Within r2SCAN meta-GGA, TiTaN (Cmmm) is found to have a computed band-gap energy of 0.0 eV.
Within HSEsol, orthorhombic Cu2ZnSiSe4 (Pmn21, #31) is found to have a computed band-gap energy of 1.7 eV. Measurements on it find a band gap of 2.2 eV (orthorhombic, wurtzite-derived).
Within DD-r2SCANH with spin-orbit coupling, LiNbO3-type LiTaO3 is found to have a computed band-gap energy of 6.1 eV. When it is measured, the band gap is 4.7 eV.
Within r2SCAN meta-GGA, hexagonal Lu5Pb3 (P63/mcm, #193) is found to have a computed band-gap energy of 0.0 eV.
Within HSE06 hybrid DFT, trigonal La3Ga5SnO14 (P321, #150) is found to have a computed band-gap energy of 5.2 eV. When it is measured, the band gap is 4.6 eV (UV-vis absorption edge).
orthorhombic RbNbN2 (Pbca, #61) was studied in HSE06 hybrid DFT, where its computed band-gap energy equals 3.0 eV.
rhombohedral Bi4Te3Se3 (R3m, #160) was studied in HSE06 hybrid DFT, where its computed band-gap energy equals 0.6 eV.
Within HSE06 hybrid DFT, monoclinic Ag2HgGeTe2S2 (C2, #5) is found to have a computed band-gap energy of 1.1 eV.
tetragonal TaCd8Zn7Si16P32 (I-4, #82) was studied in HSE06 hybrid DFT, where its computed band-gap energy equals 0.6 eV.
orthorhombic KSn3Te4 (Cmmm, #65) was studied in r2SCAN+rVV10, where its computed band-gap energy equals 0.0 eV.
orthorhombic Pb23ZnO24 (Amm2, #38) was studied in HSE06+D3, where its computed band-gap energy equals 1.9 eV.
orthorhombic CdSnSbP (I212121, #24) was studied in HSE06 hybrid DFT, where its computed band-gap energy equals 0.4 eV.
orthorhombic Gd3Hg5 (Cmcm, #63) was studied in r2SCAN meta-GGA, where its computed band-gap energy equals 0.0 eV.
monoclinic PbMg15Te8S8 (C2, #5) was studied in DD-RSH-CAM with spin-orbit coupling, where its computed band-gap energy equals 2.9 eV.
Within HSE06 hybrid DFT, cubic NaSbF6 (Fm-3m, #225) is found to have a computed band-gap energy of 7.7 eV.
TmBi2O4I (P4/mmm) was studied in HSE06 hybrid DFT (remark: 4f levels left out), where its computed band-gap energy equals 2.3 eV.